Simulation summary

Task: estimate the PBEsol result for rhombohedral ordered Mg0.75Cd0.25Te0.25S0.75 (space group R3m) (uniaxial [11-20] strain of -1%) (remark: without LO-TO splitting).
Answer: highest Γ-point phonon frequency 322 cm^-1

Q: What does r²SCAN+rVV10 give for tetragonal Ag2WS4 (space group I-42m) (cell parameters taken from Ag2WSe4) (remark: without LO-TO splitting)?
A: The highest Γ-point phonon frequency is 448 cm^-1.

Task: estimate the PET-OMAD-S (machine-learned potential) result for orthorhombic Ga6AlAsSb6 (space group Imm2) (uniaxial [100] strain of +1%) (remark: without LO-TO splitting).
Answer: highest Γ-point phonon frequency 316 cm^-1

Task: estimate the MACE-MPA-0 (machine-learned potential) result for Ge3Sn3C2 (space group R3m) (remark: without LO-TO splitting).
Answer: highest Γ-point phonon frequency 584 cm^-1

Task: estimate the r2SCAN result for monoclinic Sn2TaNbO7 (space group Cm) (+3% [001] uniaxial strain, lateral dimensions fixed) (remark: without LO-TO splitting).
Answer: highest Γ-point phonon frequency 835 cm^-1

Q: What does PBEsol give for monoclinic ZrTi2O6 (space group Cm) (at 5 GPa) (remark: without LO-TO splitting)?
A: The highest Γ-point phonon frequency is 812 cm^-1.

Q: What does PET-MAD-S 1.6 (machine-learned potential) give for cubic BaTiF6 (space group Fm-3m) (remark: without LO-TO splitting)?
A: The highest Γ-point phonon frequency is 637 cm^-1.

Task: estimate the r2SCAN result for marcasite FeS2 (space group Pnnm) (+0.75% biaxial strain in the (001) plane) (remark: without LO-TO splitting).
Answer: highest Γ-point phonon frequency 447 cm^-1
Measurements on unstrained FeS2 (Pnnm) find a highest zone-centre phonon of 455 cm⁻¹ (Raman scattering).

Q: What does LDA give for alpha-GeS (+1.6% [001] uniaxial strain, lateral dimensions fixed) (remark: doubtful: it relaxed to a cell whose proportions differ from the given one's by over 8%; without LO-TO splitting)?
A: The highest Γ-point phonon frequency is 316 cm^-1.

Q: What does r²SCAN+rVV10 give for trigonal SnMn2S6 (space group P-3m1) (remark: without LO-TO splitting)?
A: The highest Γ-point phonon frequency is 389 cm^-1.

Q: What does r2SCAN give for tetragonal Ti3Co2Ga (space group P4/mmm) (remark: without LO-TO splitting)?
A: The highest Γ-point phonon frequency is 294 cm^-1.

Task: estimate the HSE06 result for triclinic LuMoO4Br (space group P-1) (+1.6% [001] uniaxial strain, lateral dimensions fixed) (remark: without LO-TO splitting).
Answer: highest Γ-point phonon frequency 984 cm^-1

Q: What does HSE06 give for tetragonal ZrNbRu (space group I4mm) (remark: without LO-TO splitting)?
A: The highest Γ-point phonon frequency is 275 cm^-1.

Task: estimate the r2SCAN result for trigonal ordered CdSe0.375Te0.625 (space group P3m1) (remark: without LO-TO splitting).
Answer: highest Γ-point phonon frequency 191 cm^-1

Task: estimate the r2SCAN result for η-AuSn4 (space group Ccce) (remark: without LO-TO splitting).
Answer: highest Γ-point phonon frequency 136 cm^-1

Q: What does r2SCAN give for zinc-blende LaN (remark: without LO-TO splitting)?
A: The highest Γ-point phonon frequency is 331 cm^-1.

Q: What does r2SCAN give for Cs2RbAsF6 (space group Fm-3m) (+1.6% uniaxial strain along [110]) (remark: without LO-TO splitting)?
A: The highest Γ-point phonon frequency is 478 cm^-1.

Task: estimate the HSE06 result for Au2AgCuIn2 (space group P-4m2) (remark: without LO-TO splitting).
Answer: highest Γ-point phonon frequency 154 cm^-1

Task: estimate the PET-MAD-S 1.6 (machine-learned potential) result for orthorhombic Ta3Mo5 (space group Cmmm) (remark: without LO-TO splitting).
Answer: highest Γ-point phonon frequency 228 cm^-1

Q: What does r2SCAN give for NaLiCuPS4 (space group I-4) (-1.6% biaxial strain in the (001) plane) (remark: without LO-TO splitting)?
A: The highest Γ-point phonon frequency is 523 cm^-1.

Task: estimate the PBEsol result for Hf3NbCN3 (space group Pm-3m) (remark: without LO-TO splitting).
Answer: highest Γ-point phonon frequency 604 cm^-1

Task: estimate the PET-MAD-S 1.6 (machine-learned potential) result for tetragonal AuGaTe2 (space group I-42d) (remark: without LO-TO splitting).
Answer: highest Γ-point phonon frequency 197 cm^-1

Q: What does PBEsol give for tetragonal Mn2AuGe (space group P4/mmm) (remark: without LO-TO splitting)?
A: The highest Γ-point phonon frequency is 251 cm^-1.

Q: What does LDA give for monoclinic CdZn2SeTe2 (space group P2) (uniaxial [010] strain of -1.2%) (remark: without LO-TO splitting)?
A: The highest Γ-point phonon frequency is 216 cm^-1.